Computed values

Q: What does mBJ give for rhombohedral Li2NbBiO6 (R3)?
A: The calculated band gap is 2.59 eV.

Task: estimate the PBE+D3(BJ) result for monoclinic Ti2Sn2S5Te3 (Pm) ((001) plane strained biaxially by +2.4%, remaining dimensions unchanged).
Answer: calculated band gap 0.00 eV

Q: What does r2SCAN meta-GGA give for rhombohedral CuSnF6 (R-3)?
A: The calculated band gap is 0.00 eV.

Experimentally, BN (P-6m2) has an optical gap of 6.04 eV (deep-UV cryogenic micro-photoluminescence of the exciton).
Task: estimate the HSE06@PBE result for hexagonal boron nitride (P-6m2).
Answer: calculated band gap 5.66 eV